TiSiC2 (P3m1), at 6 GPa by WC => calculated bandgap 1.0 eV
CdSiO3 (R-3) by hybrid DFT (HSE06) => calculated bandgap 4.1 eV; vs expt.: CdSiO3 (P21/c): band gap 5.1 eV (powder, 10 K, synchrotron UV-VUV luminescence excitation edge)
MnP-type WP by rSCAN => calculated bandgap 0.0 eV; vs expt.: band gap 0 eV (B31, a metal, no gap)
TaPd (P4/nmm), +0.8% uniaxial strain along [100] by HISS => calculated bandgap 0.0 eV
Sr2AlFeO6 (Fm-3m) by DFT (LDA) (remark: not the ground state) => calculated bandgap 0.0 eV
Sn2Zn2S2TeSe (Pm) by hybrid DFT (HSE06) => calculated bandgap 1.3 eV
perovskite KMgF3 by hybrid DFT (HSE06) => calculated bandgap 9.6 eV
Ti3ZnN (P63/mmc) by hybrid DFT (HSE06) => calculated bandgap 0.0 eV
Ti3GaAl2 (Cmmm) by HSE12s => calculated bandgap 0.0 eV
V7Cr (I4/mmm), under biaxial strain of +3% in the (001) plane, other dimensions fixed by hybrid DFT (HSE06) => calculated bandgap 0.0 eV
LiCuGa2Se4 (I-42m) by DSH => calculated bandgap 2.2 eV
Hf2CoN (Cmcm), -0.8% uniaxial strain along [010] by hybrid DFT (HSE06) => calculated bandgap 0.0 eV
GaN, +2.4% axial strain along [11-20] at fixed cross-section by DD-r²SCANH => calculated bandgap 3.3 eV; vs expt.: unstrained GaN (2H, P63mc): band gap 3.4 eV
SnSi2 (C2/m) by MGGAC => calculated bandgap 0.9 eV
ScZnAlO4 (R3m) by PBEsol+U => calculated bandgap 3.4 eV
AgBa2TlI6 (R3), using the KBa2TlI6 cell parameters by DFT (r2SCAN) => calculated bandgap 3.4 eV